Calculated properties

* In2P2S2Te5Se in P1, -0.5% uniaxial strain along [010]: r2SCAN (remark: doubtful) mean electronic relative permittivity 8.164, long-wavelength refractive index (mean over directions) 2.857
* NaAgS in P63/mmc: r2SCAN+D3(BJ) (remark: doubtful: it includes the strain energy of another functional's geometry) energy of formation -0.73 eV per atom
* Fe2BiNbO6 in R3: optB86b-vdW+U largest spin moment on one atom 3.746 μB
* BeCdZnS3 in Cm: DD-r2SCANH theoretical smallest direct gap 3.872 eV
* PbSn2SSe2 in P-3m1: PET-MAD-S 1.6 (machine-learned potential) lowest optical phonon at the zone centre (negative if imaginary) -35.45 cm⁻¹
* AlBiTe2 in C2/c: optB88-vdW density of states within about 0.4 eV of the Fermi level 0.366 states/eV per atom, highest zone-centre vibration of the computed cell 287.4 cm⁻¹
* NiAs-type NbS in P63/mmc, +1.5% biaxial strain in the (10-10) plane: HSE06 (remark: without LO-TO splitting) top optical phonon 380 cm⁻¹
* CaZr2Pt3 in P4/mmm: OFR2 density of states within about 0.2 eV of the Fermi level 0.699 states/eV per atom
* KAuF4 in I4/mcm: PBEsol volume 17.3 Å³ per atom [expt.: volume 17.01 Å³/atom (diffraction)]
* AgHg2BSe4 in I-4, +0.8% (001) biaxial strain: PBEsol energy relative to the unstrained cell 0.522 meV/atom, mean in-plane stress, positive in tension 0.441 GPa
* NbFeNiGa in I-4m2: MS-B86bl net moment 0.50 μB per atom
* MgCdTe2 in P-4m2: PET-MAD-S 1.6 (machine-learned potential) volume 34.4 Å³ per atom
* LaAu2Zn2 in I4/mmm, +0.5% axial strain in the [001] direction: PBEsol (remark: without LO-TO splitting) top optical phonon 165 cm⁻¹
* Hf2TiSe3Te3 in P3m1, +4.5% uniaxial strain along [11-20], other dimensions held: r2SCAN+D3(BJ) mean distance to the nearest neighbour 2.719 Å, shortest distance from Se to its first shell of neighbours 2.651 Å, longest distance from Se to its first shell of neighbours 2.710 Å
* Na3WO3F3 in R3, -1.2% axial strain in the [0001] direction: r2SCAN (remark: without LO-TO splitting) top optical phonon 935 cm⁻¹
* Ag3Pd in Pm-3m, at the lattice parameters of Ag3Cu: vdW-DF3-opt1 lowest optical phonon at the zone centre (negative if imaginary) 135.4 cm⁻¹
* Hf2CSn MAX phase in P63/mmc, +4.5% shear strain between [1-100] and [0001]: HSE06 density of states within about 0.2 eV of the Fermi level 0.291 states/eV per atom, energy relative to the unstrained cell 11.57 meV/atom, shear stress 4.675 GPa
* Ba2Y2LiAg3 in I4mm: HSE06 bulk modulus 30 GPa
* ScAl4N5 in I-4m2: MACE-MPA-0 (machine-learned potential) elastic constant C44 78.46 GPa, Poisson's ratio (Hill average) 0.318, longitudinal speed of sound in a polycrystal 9.273 km/s, transverse speed of sound in a polycrystal 4.789 km/s, elastic Debye temperature 708.8 K
* K2Ca2PAs in P4mm: PBEsol mean electron mass 0.26 electron masses
* GeSiC in P3m1, under uniaxial strain of -3% in the [0001] direction, other dimensions fixed: r2SCAN+SOC theoretical band gap 0.00 eV
* zirconium(IV) telluride (ZrTe2) in R-3m: r2SCAN+D3(BJ) lowest optical phonon at the zone centre (negative if imaginary) 15.42 cm⁻¹
* MoNi3 in R-3m: HSE06 (remark: doubtful: the cell isn't fully relaxed) lowest optical phonon at the zone centre (negative if imaginary) -62.73 cm⁻¹
* anti-CdI2-type Ti2O in P-3m1, +2% uniaxial strain along [1-100]: PBEsol lowest optical phonon at the zone centre (negative if imaginary) 152.8 cm⁻¹